First-principles data

With r2SCAN+rVV10, we obtain for MgCd2GeTe2Se2 (space group R3m) a G of 16 GPa and a Young's modulus of elasticity of 44 GPa. With r2SCAN+rVV10, from the Fermi surface, we obtain for trigonal LaMg<sub>2</sub>Bi<sub>2</sub> (space group P-3m1, no. 164) an average plasma frequency ω<sub>p</sub> of 3.24 eV. With PBEsol, we obtain for tetragonal Ti<sub>3</sub>N<sub>5</sub> (space group P4/mmm, no. 123) a total magnetic moment per atom of 0.0 μB per atom. With HSE06, we obtain for tetragonal MgSb<sub>2</sub> (space group I4<sub>1</sub>22, no. 98) a calculated E<sub>g</sub> of 1.3 eV. Calculations on monoclinic YNbO<sub>3</sub> (space group P2<sub>1</sub>, no. 4) (treated as non-magnetic) with r2SCAN+rVV10 yield a mass per unit volume of 6.08 g/cm^3 and a cohesive energy per atom of 7.28 eV/atom. With r2SCAN, we obtain for orthorhombic CsAl(CN<sub>2</sub>)<sub>2</sub> (space group Fdd2, no. 43) a total magnetic moment per atom of 0.0 μB per atom. With r2SCAN+U, we obtain for orthorhombic ZnPt<sub>3</sub>O<sub>7</sub> (space group Pmn2<sub>1</sub>, no. 31) a G of 76 GPa and a Young's modulus of elasticity of 205 GPa. With Ziman's formula (on r2SCAN's electron-phonon coupling, with PBEsol's spin-orbit correction), we obtain for tetragonal Hf<sub>2</sub>CN (space group P4/mmm, no. 123) (spin-orbit: if heavy) a (1/ρ)(dρ/dT) of the phonon-limited resistivity at 300 K in r2SCAN with any SOC correction of 0.450 % per K. With a fit to the RPA's screening (on r2SCAN's bands), we obtain for CuZn2AlTe4 (space group I-4) an inverse screening length of 1.18 Å⁻¹. With r2SCAN, we obtain for the (0001) surface of rhombohedral Tl<sub>2</sub>CaTe<sub>2</sub> (space group R-3m, no. 166) an E<sub>surf</sub> of 0.1 J/m^2. With HSE06 with spin-orbit coupling where it matters, at 300 K, we obtain for tetragonal ZnGa<sub>2</sub>SnN<sub>4</sub> (space group P-42m, no. 111) a valence-band DOS effective mass m<sub>d</sub>* from HSE06 of 1.65 m0. Calculations on tetragonal Sr<sub>2</sub>SnO<sub>4</sub> (distrontium stannate) (space group P4<sub>2</sub>/ncm, no. 138) with r2SCAN yield a total magnetic moment per atom of 0.0 μB per atom. Calculations on monoclinic ZrNbO<sub>3</sub>N (space group P2<sub>1</sub>/c, no. 14) with HSE06, of the electrons alone, at long wavelengths yield a birefringence of 0.221 and a refractive index (RI) of 2.501. Calculations on Sr2AgSc2Ge2VO12 (space group I41/acd) with r2SCAN yield a volume per atom of 13 Å^3/atom. With HSE06, we obtain for CaTiO3 (space group R-3) (temperature: 300) a component of the lattice thermal conductivity tensor along c at 300 K (DFT-HSE06, BTE) of 7.04 W m-1 K-1 and a HSE06 gain in phonon thermal conductivity at 300 K on removing isotope scattering of 0.4 %. Experimentally, CaTiO3 (Pnma) has a thermal conductivity of 4 W/(m K) (295 K). Calculations on orthorhombic OsGaAl (space group Fdd2, no. 43) with r2SCAN yield a volume per atom of 14 Å^3/atom.